Relaxed structures from a DFT study of InGaZnO4 (R3m) with F on 1% of the O sites (4.9×10²⁰ cm⁻³); crystal with Ga and Zn in separate layers, periodic array of neutral dopants, site beside 1 Ga and 3 Zn, at the undoped r2SCAN lattice

They can include metastable forms, forms that only their symmetry keeps from distorting, and reference structures, such as a clean host or a free molecule. Many lattices were held, and may come from another functional.

A doped cell (1 F, 25 Ga, 25 In, 99 O and 25 Zn atoms), relaxed in r2SCAN on the undoped crystal's lattice:
175
Lattice="0 -9.557 -8.5883 8.2766 -4.7785 8.5883 -8.2766 -4.7785 8.5883" pbc="T T T"
O -0.065 -9.595 -6.198
Ga 1.645 -10.52 -6.063
Ga -0.011 -7.651 -6.063
Ga -1.655 -10.513 -5.861
O 1.612 -10.492 -4.117
O -0.004 -7.693 -4.117
O -1.655 -10.513 -4.003
In -4.96 -12.421 -3.053
In 1.649 -12.421 -3.053
In 4.965 -12.419 -3.056
In -1.655 -6.697 -3.053
In 0.004 -3.826 -3.056
In 3.31 -9.555 -3.048
In 1.657 -6.692 -3.048
In -1.655 -12.438 -2.945
In -3.323 -9.55 -2.945
In 0.012 -9.55 -2.945
O 3.304 -11.467 -1.992
O 1.674 -8.59 -1.963
O -0.002 -5.741 -1.992
O -3.328 -11.479 -1.945
O 0.018 -11.479 -1.945
O -1.655 -8.581 -1.945
Zn -8.127 -14.249 -0.053
Zn 4.816 -14.249 -0.053
Zn -1.655 -3.04 -0.053
Zn -3.32 -11.474 0.026
Zn 0.009 -11.474 0.026
Zn 3.298 -11.449 -0.023
Zn -1.655 -8.591 0.026
Zn 1.663 -8.597 0.007
Zn 0.011 -5.755 -0.023
O 4.967 -12.404 0.549
O 0.018 -3.832 0.549
O -4.983 -12.434 0.558
O -1.655 -12.43 0.555
O 1.672 -12.434 0.558
O -3.316 -9.554 0.555
O 0.005 -9.554 0.555
O 3.316 -9.557 0.557
O -1.655 -6.671 0.558
O 1.658 -6.685 0.557
O 5.031 -14.373 2.39
O -1.655 -2.792 2.39
Ga -3.314 -15.293 2.525
Ga 0.004 -15.293 2.525
Ga 3.321 -15.298 2.525
O -4.98 -14.343 2.515
O -1.655 -14.339 2.506
O 1.67 -14.343 2.515
Ga -4.975 -12.429 2.529
Ga -1.655 -12.426 2.53
Ga 1.664 -12.429 2.529
Ga 4.977 -12.43 2.525
O -6.635 -11.477 2.515
O -3.317 -11.472 2.496
O 0.006 -11.472 2.496
O 3.324 -11.477 2.515
O 6.621 -11.469 2.51
Ga -6.625 -9.559 2.525
Ga -3.313 -9.556 2.53
Ga 0.002 -9.556 2.53
Ga 3.314 -9.559 2.525
Ga 6.621 -9.552 2.52
O -4.969 -8.599 2.506
O -1.655 -8.594 2.496
O 1.659 -8.599 2.506
O 4.967 -8.6 2.514
Ga -4.966 -6.686 2.525
Ga -1.655 -6.679 2.529
Ga 1.655 -6.686 2.525
Ga 4.967 -6.689 2.521
O -3.31 -5.718 2.515
O -0.001 -5.718 2.515
O 3.313 -5.734 2.514
Ga -3.311 -3.81 2.525
Ga 0.001 -3.81 2.525
Ga 3.315 -3.825 2.52
O 1.655 -2.867 2.51
O -3.313 -15.286 4.475
O 0.003 -15.286 4.475
O 3.354 -15.271 4.471
O 4.97 -12.472 4.471
O -4.966 -12.424 4.478
O -1.655 -12.421 4.478
O 1.655 -12.424 4.478
O -6.618 -9.562 4.475
O -3.308 -9.559 4.478
O -0.003 -9.559 4.478
O 3.308 -9.562 4.475
O 6.621 -9.564 4.475
O -4.961 -6.69 4.475
O -1.655 -6.69 4.478
O 1.65 -6.69 4.475
O 4.97 -6.688 4.48
O -3.271 -3.795 4.471
O -0.039 -3.795 4.471
O 3.305 -3.819 4.475
In 0.001 -17.198 5.532
In -1.655 -14.331 5.549
In 1.656 -14.334 5.54
In 3.309 -11.47 5.54
In -4.962 -8.603 5.549
In 1.652 -8.603 5.549
In 4.962 -8.604 5.532
In -6.617 -5.736 5.532
In -3.309 -5.735 5.54
In -0.002 -5.735 5.54
In 3.306 -5.736 5.532
In 6.621 -5.734 5.549
In -3.31 -11.468 5.556
In -0.001 -11.468 5.556
In -1.655 -8.602 5.556
O -1.655 -16.25 6.6
O 1.662 -16.245 6.596
O -3.312 -13.382 6.607
O 0.001 -13.382 6.607
O 3.292 -13.369 6.625
O -4.969 -10.513 6.607
O -1.655 -10.513 6.612
O 1.658 -10.513 6.607
O 4.968 -10.519 6.596
O 6.621 -7.65 6.606
O -6.624 -7.644 6.6
O -3.312 -7.643 6.607
O 0.002 -7.643 6.607
O 3.313 -7.644 6.6
O -4.961 -4.774 6.596
O -1.655 -4.8 6.625
O 1.65 -4.774 6.596
O 4.962 -4.776 6.606
Zn -1.655 -16.229 8.561
Zn 1.668 -16.227 8.565
Zn -3.31 -13.376 8.574
Zn -0.001 -13.376 8.574
Zn 3.303 -13.375 8.595
Zn -4.962 -10.514 8.574
Zn -1.655 -10.513 8.579
Zn 1.651 -10.514 8.574
Zn 4.955 -10.534 8.565
Zn -6.606 -7.655 8.561
Zn 3.295 -7.655 8.561
Zn -3.308 -7.649 8.574
Zn -0.003 -7.649 8.574
Zn -4.942 -4.777 8.565
Zn -1.655 -4.788 8.595
Zn 1.632 -4.777 8.565
F 6.621 -5.734 8.929
O -0.001 -17.182 9.137
O -1.655 -14.333 9.141
O 1.65 -14.335 9.145
O -3.311 -11.469 9.14
O 0 -11.469 9.14
O 3.308 -11.464 9.145
O -4.964 -8.603 9.141
O -1.655 -8.601 9.14
O 1.653 -8.603 9.141
O 4.948 -8.611 9.137
O -6.604 -5.745 9.137
O -3.313 -5.739 9.145
O 0.003 -5.739 9.145
O 3.293 -5.745 9.137
O -0.001 -13.378 11.102
Ga -0.002 -11.468 11.109
O -1.655 -10.513 11.095
O 1.653 -10.513 11.102
Ga -1.655 -8.603 11.109
Ga 1.651 -8.604 11.108
O -3.31 -7.647 11.102
O -0.001 -7.647 11.102
O 3.311 -7.645 11.099
O -0.004 -11.466 13.068
O -1.655 -8.606 13.068
O 1.661 -8.598 13.063
O 0.004 -9.555 15.194

A doped cell (1 F, 25 Ga, 25 In, 99 O and 25 Zn atoms), relaxed in r2SCAN on the undoped crystal's lattice:
175
Lattice="0 -9.557 -8.5883 8.2766 -4.7785 8.5883 -8.2766 -4.7785 8.5883" pbc="T T T"
Ga -1.655 -10.513 -6.292
Ga 1.636 -10.513 -6.049
O -0.055 -9.589 -6.036
Ga -0.009 -7.662 -6.049
F -1.655 -10.513 -4.087
O 1.63 -10.493 -4.086
O 0.005 -7.677 -4.086
In 4.966 -12.421 -3.058
In 0.003 -3.825 -3.058
In -4.967 -12.424 -3.044
In 1.656 -12.424 -3.044
In 3.329 -9.553 -3.036
In -1.655 -6.689 -3.044
In 1.668 -6.676 -3.036
In -1.655 -12.505 -2.934
In -3.38 -9.517 -2.934
In 0.07 -9.517 -2.934
O -3.281 -11.451 -1.99
O -0.03 -11.451 -1.99
O 3.308 -11.468 -1.983
O -1.655 -8.636 -1.99
O -0.002 -5.737 -1.983
O 1.706 -8.572 -1.941
Zn -3.315 -11.471 0.007
Zn 0.004 -11.471 0.007
Zn 3.319 -11.474 -0.012
Zn -1.655 -8.596 0.007
Zn 1.676 -8.59 0.031
Zn -0.001 -5.724 -0.012
O -4.972 -12.428 0.549
O -1.655 -12.43 0.538
O 1.661 -12.428 0.549
O -3.315 -9.554 0.538
O 0.005 -9.554 0.538
O -1.655 -6.683 0.549
O 4.971 -12.445 0.567
O 3.323 -9.571 0.557
O 1.65 -6.672 0.557
O -0.016 -3.808 0.567
Ga -3.32 -15.293 2.523
Ga 0.009 -15.293 2.523
Ga 3.33 -15.291 2.54
O -4.985 -14.341 2.519
O -1.655 -14.34 2.489
O 1.674 -14.341 2.519
Ga -4.972 -12.428 2.526
Ga -1.655 -12.426 2.521
Ga 1.661 -12.428 2.526
Ga 4.975 -12.441 2.54
O -6.635 -11.482 2.519
O -3.313 -11.47 2.49
O 0.003 -11.47 2.49
O 3.324 -11.482 2.519
O 6.621 -11.482 2.531
Ga -6.628 -9.564 2.523
Ga -3.313 -9.556 2.521
Ga 0.002 -9.556 2.521
Ga 3.317 -9.564 2.523
Ga 6.621 -9.563 2.52
O -4.97 -8.599 2.489
O -1.655 -8.598 2.49
O 1.659 -8.599 2.489
O 4.969 -8.604 2.506
Ga -4.963 -6.681 2.523
Ga -1.655 -6.683 2.526
Ga 1.653 -6.681 2.523
Ga 4.966 -6.69 2.515
O -3.306 -5.715 2.519
O -0.005 -5.715 2.519
O 3.31 -5.73 2.506
Ga -3.301 -3.806 2.54
Ga -0.01 -3.806 2.54
Ga 3.306 -3.82 2.52
O 1.644 -2.86 2.531
O 5.021 -14.367 2.552
O -1.655 -2.804 2.552
O -3.309 -15.286 4.474
O -0.002 -15.286 4.474
O 3.336 -15.271 4.502
O 4.961 -12.456 4.502
O -4.963 -12.422 4.48
O -1.655 -12.425 4.471
O 1.652 -12.422 4.48
O -6.616 -9.558 4.474
O -3.312 -9.556 4.471
O 0.001 -9.556 4.471
O 3.306 -9.558 4.474
O 6.621 -9.57 4.471
O -4.963 -6.694 4.474
O -1.655 -6.694 4.48
O 1.652 -6.694 4.474
O 4.962 -6.692 4.466
O -3.281 -3.811 4.502
O -0.03 -3.811 4.502
O 3.3 -3.817 4.471
In 0 -17.199 5.53
In 4.963 -8.603 5.53
In -6.618 -5.736 5.53
In 3.307 -5.736 5.53
In 6.621 -5.734 5.521
In -1.655 -14.334 5.553
In 1.637 -14.331 5.552
In -3.307 -11.466 5.55
In -0.004 -11.466 5.55
In 3.298 -11.455 5.552
In -4.965 -8.602 5.553
In -1.655 -8.606 5.55
In 1.654 -8.602 5.553
In -3.316 -5.752 5.552
In 0.005 -5.752 5.552
O -1.655 -16.253 6.605
O 1.658 -16.247 6.605
O -3.303 -13.378 6.611
O -0.008 -13.378 6.611
O 3.26 -13.351 6.647
O -4.96 -10.507 6.611
O -1.655 -10.513 6.607
O 1.65 -10.507 6.611
O 4.968 -10.515 6.605
O -3.313 -7.653 6.611
O 0.002 -7.653 6.611
O 6.621 -7.652 6.57
O -6.627 -7.642 6.605
O 3.316 -7.642 6.605
O -4.964 -4.776 6.605
O -1.655 -4.837 6.647
O 1.654 -4.776 6.605
O 4.96 -4.775 6.57
Zn 6.621 -7.682 8.513
Zn 4.934 -4.76 8.513
Zn -1.655 -16.257 8.572
Zn 1.647 -16.253 8.577
Zn -3.306 -13.382 8.578
Zn -0.005 -13.382 8.578
Zn 3.29 -13.368 8.619
Zn -4.966 -10.507 8.578
Zn -1.655 -10.513 8.576
Zn 1.655 -10.507 8.578
Zn 4.967 -10.503 8.577
Zn -6.63 -7.64 8.572
Zn -3.315 -7.649 8.578
Zn 0.005 -7.649 8.578
Zn 3.32 -7.64 8.572
Zn -4.975 -4.783 8.577
Zn -1.655 -4.802 8.619
Zn 1.664 -4.783 8.577
O 6.621 -5.734 8.999
O -1.655 -14.352 9.142
O 1.643 -14.349 9.146
O -3.313 -11.47 9.136
O 0.002 -11.47 9.136
O 3.316 -11.451 9.146
O -4.98 -8.593 9.142
O -1.655 -8.599 9.136
O 1.67 -8.593 9.142
O -3.329 -5.738 9.146
O 0.018 -5.738 9.146
O -0.005 -17.223 9.155
O 4.982 -8.587 9.155
O -6.642 -5.728 9.155
O 3.331 -5.728 9.155
O -0.003 -13.382 11.095
Ga 0 -11.469 11.103
O -1.655 -10.513 11.09
O 1.656 -10.509 11.095
Ga -1.655 -8.601 11.103
Ga 1.66 -8.598 11.108
O -3.314 -7.647 11.095
O 0.004 -7.647 11.095
O 3.322 -7.639 11.119
O 0.004 -11.471 13.054
O -1.655 -8.597 13.054
O 1.666 -8.595 13.06
O 0.006 -9.554 15.159
Zn 0.032 -9.539 17.101
